ScIn2SiO2 (space group C2/c), at 1 GPa by GGA-PBEsol → volume 17 Å³ per atom
CrVO4-type GaPO4 (space group Cmcm) by HSE → calculated smallest direct gap 5.567 eV; vs experiment: GaPO4 (P3121): band gap 7.1 eV
Hf2Se (space group P63/mmc) by HSE → elastic constant C33 272.6 GPa, elastic constant C44 103.4 GPa, Poisson's ratio (Hill average) 0.251, longitudinal speed of sound in a polycrystal 4.425 km/s, transverse speed of sound in a polycrystal 2.553 km/s, elastic Debye temperature 306.5 K
WRu4NiAl2 (space group R-3m) by OFR2 (remark: doubtful: it includes the strain energy of another functional's geometry) → formation energy -0.3 eV per atom